Simulation summary

evGW0 predicts that Rb₂CuVS₄ [Fddd, no. 70] (geometry from r2SCAN plus rVV10 nonlocal correlation) has a calculated minimum direct band gap of 3.13 eV.

In the lab, Tl3VS4 (I-43m) shows a band gap of 1.76 eV (cubic, photoconductivity). r2SCAN+rVV10 with independent particles and HSE06's gap, where absorption reaches 1 per μm predicts that Tl₃VS₄ [I-43m, no. 217] (geometry from r2SCAN plus rVV10 nonlocal correlation) has a calculated E_g (optical) of 2.73 eV.

r2SCAN-L gives B20 CoSi [P213] a Co spin moment of 0.00 Bohr magnetons.

DD-RSH-CAM with spin-orbit coupling predicts that RbAg₂SbS₄ [P3₂21, no. 154] (geometry from r2SCAN plus rVV10 nonlocal correlation) has a calculated E_gap of 2.38 eV.

In the lab, LaFe4Sb12 (Im-3) shows a shear modulus of 57 GPa (skutterudite, 298 K, 99% dense), a Young's modulus of 141 GPa (skutterudite, 298 K, 99% dense) and a Poisson's ratio of 0.23 (skutterudite, 298 K, 99% dense). BLYP predicts that filled skutterudite LaFe₄Sb₁₂ has an isotropic shear modulus of 48.1 GPa, an isotropic modulus of elasticity E of 117 GPa, a Poisson's ratio of a randomly oriented polycrystal of 0.215, an elastic stiffness constant C11 of 150 GPa, an elastic stiffness constant C12 of 27.6 GPa and an elastic stiffness constant C13 of 27.6 GPa.

mBJ predicts that K₂AgIn₃Se₆ [C2/c, no. 15] (geometry from r2SCAN plus rVV10 nonlocal correlation) has a calculated E_gap of 2.12 eV.

In the lab, InI (Cmcm) shows a = 4.763, b = 12.781, c = 4.909 Å (diffraction, on the paper's own axes). LDA predicts that InI [Cmcm, no. 63] has a unit-cell edge length a of 4.683 Å, a cell length b of 12.263 Å and a c of 4.591 Å.

r²SCAN gives VCo₃ [P6₃/mmc, no. 194] a formation energy per atom of -0.04 eV atom⁻¹.

As measured, CaWO4 (I41/a) has a = 5.24, c = 11.35 Å (scheelite, powder, XRD). PBE0 predicts that scheelite CaWO₄ has a unit-cell edge length a of 5.259 Å and a c of 11.399 Å.

revPBE+D3 gives Pr2Te4O11 [C2/c] a unit-cell edge length a of 12.762 Å, a cell length b of 5.260 Å, a c of 16.302 Å and a lattice angle β of 106.40 °.

r2SCAN+U gives Ni₃(BO₃)₂ kotoite a Ni spin moment of 1.72 Bohr magnetons.

In experiments on CoGa2O4 (Fd-3m), the optical gap is 3.55 eV (single crystal, melt-grown bulk, ellipsometry). G₀W₀@HSE06 predicts that CoGa2O4 [Imma] (on the r2SCAN+U structure) has a calculated E_gap of 3.35 eV.

When CdCl2 (R-3m) is measured, the band gap is 6.4 eV (single crystal, near-normal-incidence reflectance). LC-ωPBE predicts that CdCl₂ [R-3m, no. 166] (geometry from r2SCAN plus rVV10 nonlocal correlation) has a calculated minimum direct band gap of 10.52 eV.

r2SCANh predicts that RbBiGeS4 [P21/c] (on the r2SCAN+rVV10 structure) has a calculated minimum direct band gap of 2.76 eV.

revPBE+D3 gives monoclinic Cu₂SnS₃ (remark: without LO-TO splitting) a highest optical phonon frequency at Γ of 360 cm-1.

HSE06 predicts that CsCeCdSe₃ [Cmcm, no. 63] has a Ce spin moment of 1.00 Bohr magnetons.